First-principles data

r2SCAN+DMFT at 600 K with a fixed double counting, paramagnetic gives rhombohedral Mg2Ti5C3 in R-3m, #166 a band gap of the paramagnetic state from DMFT of 0.0 eV, a DFT+DMFT mass enhancement factor of 1.11, a DMFT electronic specific heat coefficient per formula unit of 11.3 mJ/(mol K²), a maximum instantaneous local moment along a single axis (DMFT) of 1.57 Bohr magnetons and a max. long-lived local moment m_z (DMFT, PM phase) of 0.11 Bohr magnetons.
PBEsol+DMFT at 600 K with J = 0.1 eV, paramagnetic predicts that tetragonal Cs2V4O9 in I-42d, #122 (j: 0.1, double counting: following, bands: pbesol, kelvin: 600) has a band gap of the paramagnetic state from DMFT of 0.0 eV, a max. long-lived local moment m_z (DMFT, PM phase) of 0.84 Bohr magnetons and a maximum instantaneous local moment along a single axis (DMFT) of 1.50 Bohr magnetons.
PBEsol+DMFT at 600 K with a fixed double counting, paramagnetic gives tetragonal Hf2NbIn in P4/mmm, #123 a band gap of the paramagnetic state from DMFT of 0.0 eV, a DFT+DMFT mass enhancement factor of 1.05, a DMFT electronic specific heat coefficient per formula unit of 8.7 mJ/(mol K²), a maximum instantaneous local moment along a single axis (DMFT) of 1.72 Bohr magnetons and a max. long-lived local moment m_z (DMFT, PM phase) of 0.15 Bohr magnetons.
PBEsol+DMFT at 600 K with a fixed double counting, paramagnetic predicts that cubic TiMo7 in Im-3m, #229 has a band gap of the paramagnetic state from DMFT of 0.0 eV, a DFT+DMFT mass enhancement factor of 1.09, a DMFT electronic specific heat coefficient per formula unit of 9.5 mJ/(mol K²), a DMFT instantaneous local magnetic moment of 1.751 Bohr magnetons and a DMFT local moment m_loc on long timescales of 0.08 Bohr magnetons.
PBEsol+DMFT at 600 K with a fixed double counting, paramagnetic predicts that hexagonal Lu2Co3Ru in P63/mmc, #194 has a band gap of the paramagnetic state from DMFT of 0.0 eV, a DFT+DMFT mass enhancement factor of 1.56, a DMFT electronic specific heat coefficient per formula unit of 26.4 mJ/(mol K²), a DMFT instantaneous local magnetic moment of 1.528 Bohr magnetons and a DMFT local moment m_loc on long timescales of 0.39 Bohr magnetons.
PBEsol+DMFT at 600 K with a fixed double counting, paramagnetic gives tetragonal Ti5Zn2Ga in I4/mmm, #139 a band gap of the paramagnetic state from DMFT of 0.0 eV, a DFT+DMFT mass enhancement factor of 1.32, a DMFT electronic specific heat coefficient per formula unit of 26.2 mJ/(mol K²), a maximum instantaneous local moment along a single axis (DMFT) of 1.72 Bohr magnetons and a max. long-lived local moment m_z (DMFT, PM phase) of 0.32 Bohr magnetons.
PBEsol+DMFT at 600 K, paramagnetic gives LaNiIrO6 in P1 (double counting: following, bands: pbesol, kelvin: 600) a band gap of the paramagnetic state from DMFT of 0.0 eV, a DMFT local moment m_loc on long timescales of 1.54 Bohr magnetons and a DMFT instantaneous local magnetic moment of 1.722 Bohr magnetons.
r2SCAN+DMFT at 600 K with a fixed double counting, paramagnetic predicts that cubic SrCo4As12 in Im-3, #204 (double counting: fixed, kelvin: 600) has a band gap of the paramagnetic state from DMFT of 0.0 eV and a DFT+DMFT mass enhancement factor of 1.23.
r2SCAN+DMFT at 600 K, paramagnetic predicts that monoclinic Ca2FePdO6 in P21/c, #14 (double counting: following, kelvin: 600) has a band gap of the paramagnetic state from DMFT of 0.0 eV, a max. long-lived local moment m_z (DMFT, PM phase) of 3.36 Bohr magnetons and a maximum instantaneous local moment along a single axis (DMFT) of 3.57 Bohr magnetons.
r2SCAN+DMFT at 600 K with a fixed double counting, paramagnetic predicts that CoBe3 in I4/mmm has a band gap of the paramagnetic state from DMFT of 0.0 eV, a DFT+DMFT mass enhancement factor of 1.47, a DMFT electronic specific heat coefficient per formula unit of 4.8 mJ/(mol K²), a maximum instantaneous local moment along a single axis (DMFT) of 1.23 Bohr magnetons and a max. long-lived local moment m_z (DMFT, PM phase) of 0.22 Bohr magnetons.
PBEsol+DMFT at 600 K, paramagnetic gives rhombohedral Ti8N5 in R-3m, #166 (double counting: following, bands: pbesol, kelvin: 600) a band gap of the paramagnetic state from DMFT of 0.0 eV, a DFT+DMFT mass enhancement factor of 1.19, a DMFT electronic specific heat coefficient per formula unit of 25.1 mJ/(mol K²), a DMFT local moment m_loc on long timescales of 0.11 Bohr magnetons and a DMFT instantaneous local magnetic moment of 1.553 Bohr magnetons.
PBEsol+DMFT at 600 K with a fixed double counting, paramagnetic gives orthorhombic Ti4Cr2Ge5 in Ibam, #72 a band gap of the paramagnetic state from DMFT of 0.0 eV, a DFT+DMFT mass enhancement factor of 1.43, a DMFT electronic specific heat coefficient per formula unit of 29.3 mJ/(mol K²), a DMFT instantaneous local magnetic moment of 2.174 Bohr magnetons and a DMFT local moment m_loc on long timescales of 0.74 Bohr magnetons.
r2SCAN+DMFT at 600 K with a fixed double counting, paramagnetic gives Co2FeGa in Fm-3m a band gap of the paramagnetic state from DMFT of 0.0 eV, a maximum instantaneous local moment along a single axis (DMFT) of 2.82 Bohr magnetons and a max. long-lived local moment m_z (DMFT, PM phase) of 2.61 Bohr magnetons. When it is measured, the band gap is 0 eV (metallic, no gap).
r2SCAN+DMFT at 600 K with a fixed double counting, paramagnetic predicts that cubic V2MoRe in Fm-3m, #225 has a band gap of the paramagnetic state from DMFT of 0.0 eV, a DFT+DMFT mass enhancement factor of 1.10, a DMFT electronic specific heat coefficient per formula unit of 4.8 mJ/(mol K²), a DMFT instantaneous local magnetic moment of 1.741 Bohr magnetons and a DMFT local moment m_loc on long timescales of 0.08 Bohr magnetons.
r2SCAN+DMFT at 600 K with a fixed double counting, paramagnetic predicts that orthorhombic Mn3Al2B2 in Cmmm, #65 (double counting: fixed, kelvin: 600) has a band gap of the paramagnetic state from DMFT of 0.0 eV and a maximum instantaneous local moment along a single axis (DMFT) of 2.40 Bohr magnetons.
r2SCAN+DMFT at 600 K with J = 0.27 eV and a fixed double counting, paramagnetic gives tetragonal Mo3B2 in P4/mbm, #127 (j: 0.27, double counting: fixed, bands: r2scan, kelvin: 600) a band gap of the paramagnetic state from DMFT of 0.0 eV, a DFT+DMFT mass enhancement factor of 1.08, a DMFT electronic specific heat coefficient per formula unit of 5.8 mJ/(mol K²), a max. long-lived local moment m_z (DMFT, PM phase) of 0.08 Bohr magnetons and a maximum instantaneous local moment along a single axis (DMFT) of 1.659 Bohr magnetons.
r2SCAN+DMFT at 600 K with a fixed double counting, paramagnetic predicts that monoclinic Ti2GeSi in P21/m, #11 has a band gap of the paramagnetic state from DMFT of 0.0 eV, a DFT+DMFT mass enhancement factor of 1.16, a DMFT electronic specific heat coefficient per formula unit of 2.2 mJ/(mol K²), a maximum instantaneous local moment along a single axis (DMFT) of 1.62 Bohr magnetons and a max. long-lived local moment m_z (DMFT, PM phase) of 0.09 Bohr magnetons.
PBEsol+DMFT at 600 K with a fixed double counting, paramagnetic gives tetragonal SmRhGe3 in I4mm, #107 (double counting: fixed, bands: pbesol, kelvin: 600) (remark: 4f levels left out; 4f moments left out) a band gap of the paramagnetic state from DMFT of 0.0 eV, a DFT+DMFT mass enhancement factor of 1.03, a DMFT electronic specific heat coefficient per formula unit of 3.8 mJ/(mol K²), a DMFT local moment m_loc on long timescales of 0.02 Bohr magnetons and a DMFT instantaneous local magnetic moment of 1.167 Bohr magnetons.
r2SCAN+DMFT at 600 K with a fixed double counting, paramagnetic gives orthorhombic Mn6Co5Ge in Cmmm, #65 a band gap of the paramagnetic state from DMFT of 0.0 eV, a maximum instantaneous local moment along a single axis (DMFT) of 3.43 Bohr magnetons and a max. long-lived local moment m_z (DMFT, PM phase) of 3.18 Bohr magnetons.
PBEsol+DMFT at 600 K with a fixed double counting, paramagnetic gives ThCr2Si2-type ScCo2Si2 (double counting: fixed, bands: pbesol, kelvin: 600) a band gap of the paramagnetic state from DMFT of 0.0 eV, a DFT+DMFT mass enhancement factor of 1.20, a DMFT electronic specific heat coefficient per formula unit of 7.8 mJ/(mol K²), a DMFT local moment m_loc on long timescales of 0.12 Bohr magnetons and a DMFT instantaneous local magnetic moment of 1.351 Bohr magnetons.
r2SCAN+DMFT at 600 K with U = 4.5 eV, J = 0.7 eV and a fixed double counting, paramagnetic predicts that tetragonal Cr3P in I-4, #82 (u: 4.5, j: 0.7, double counting: fixed, bands: r2scan, kelvin: 600) has a band gap of the paramagnetic state from DMFT of 0.0 eV, a DFT+DMFT mass enhancement factor of 1.29, a DMFT electronic specific heat coefficient per formula unit of 9.3 mJ/(mol K²), a max. long-lived local moment m_z (DMFT, PM phase) of 0.23 Bohr magnetons and a maximum instantaneous local moment along a single axis (DMFT) of 1.96 Bohr magnetons.
PBEsol+DMFT at 600 K with a fixed double counting, paramagnetic predicts that Mn2Al3 in P4132 has a band gap of the paramagnetic state from DMFT of 0.0 eV, a DFT+DMFT mass enhancement factor of 1.94, a DMFT electronic specific heat coefficient per formula unit of 11.8 mJ/(mol K²), a maximum instantaneous local moment along a single axis (DMFT) of 2.28 Bohr magnetons and a max. long-lived local moment m_z (DMFT, PM phase) of 1.00 Bohr magnetons. Experimentally, Mn2Al3 (phase not stated) has a band gap of 0 eV (metallic, no gap).
PBEsol+DMFT at 600 K with a fixed double counting, paramagnetic gives rhombohedral BaRh12B6 in R-3m, #166 a band gap of the paramagnetic state from DMFT of 0.0 eV, a DFT+DMFT mass enhancement factor of 1.20, a DMFT electronic specific heat coefficient per formula unit of 46.3 mJ/(mol K²), a DMFT instantaneous local magnetic moment of 1.285 Bohr magnetons and a DMFT local moment m_loc on long timescales of 0.14 Bohr magnetons.
r2SCAN+DMFT at 600 K with a fixed double counting, paramagnetic gives rhombohedral CsMo6Te7 in R-3, #148 a band gap of the paramagnetic state from DMFT of 0.0 eV, a DFT+DMFT mass enhancement factor of 1.06, a DMFT electronic specific heat coefficient per formula unit of 14.0 mJ/(mol K²), a DMFT instantaneous local magnetic moment of 1.731 Bohr magnetons and a DMFT local moment m_loc on long timescales of 0.09 Bohr magnetons.
PBEsol+DMFT at 600 K with a fixed double counting, paramagnetic predicts that hexagonal TiSb in P63/mmc, #194 has a band gap of the paramagnetic state from DMFT of 0.0 eV, a DFT+DMFT mass enhancement factor of 1.30, a DMFT electronic specific heat coefficient per formula unit of 3.8 mJ/(mol K²), a maximum instantaneous local moment along a single axis (DMFT) of 1.68 Bohr magnetons and a max. long-lived local moment m_z (DMFT, PM phase) of 0.20 Bohr magnetons.
r2SCAN+DMFT at 600 K with a fixed double counting, paramagnetic predicts that Co2Si in Pnma (double counting: fixed, kelvin: 600) has a band gap of the paramagnetic state from DMFT of 0.0 eV and a max. long-lived local moment m_z (DMFT, PM phase) of 0.24 Bohr magnetons. In the lab, Co2Si (Pnma) shows a band gap of 0 eV (metallic, no gap).
PBEsol+DMFT at 600 K with a fixed double counting, paramagnetic gives FeCo7 in Fm-3m a band gap of the paramagnetic state from DMFT of 0.0 eV, a maximum instantaneous local moment along a single axis (DMFT) of 2.44 Bohr magnetons and a max. long-lived local moment m_z (DMFT, PM phase) of 1.94 Bohr magnetons.
r2SCAN+DMFT at 600 K with a fixed double counting, paramagnetic predicts that hexagonal FeAl6Si2 in P-62m, #189 has a band gap of the paramagnetic state from DMFT of 0.0 eV, a DFT+DMFT mass enhancement factor of 1.18, a DMFT electronic specific heat coefficient per formula unit of 7.4 mJ/(mol K²), a maximum instantaneous local moment along a single axis (DMFT) of 1.59 Bohr magnetons and a max. long-lived local moment m_z (DMFT, PM phase) of 0.24 Bohr magnetons.
r2SCAN+DMFT at 600 K with a fixed double counting, paramagnetic predicts that bcc Fe in Im-3m (double counting: fixed, bands: r2scan, kelvin: 600) has a band gap of the paramagnetic state from DMFT of 0.0 eV. Experiment gives Fe (Im-3m) a band gap of 0 eV (a metal, no gap).
r2SCAN+DMFT at 600 K with J = 1 eV, paramagnetic predicts that tetragonal Sr3Fe2O7 in I4/mmm, #139 (j: 1.0, double counting: following, bands: r2scan, kelvin: 600) has a band gap of the paramagnetic state from DMFT of 0.0 eV, a max. long-lived local moment m_z (DMFT, PM phase) of 3.83 Bohr magnetons and a maximum instantaneous local moment along a single axis (DMFT) of 3.982 Bohr magnetons.
PBEsol+DMFT at 600 K with a fixed double counting, paramagnetic gives Mn2FeGe3 in Cmmm a band gap of the paramagnetic state from DMFT of 0.0 eV, a maximum instantaneous local moment along a single axis (DMFT) of 2.62 Bohr magnetons and a DMFT local moment m_loc on long timescales of 1.99 Bohr magnetons.
r2SCAN+DMFT at 600 K with a fixed double counting, paramagnetic predicts that tetragonal MgMnGe in P4/nmm, #129 has a band gap of the paramagnetic state from DMFT of 0.0 eV.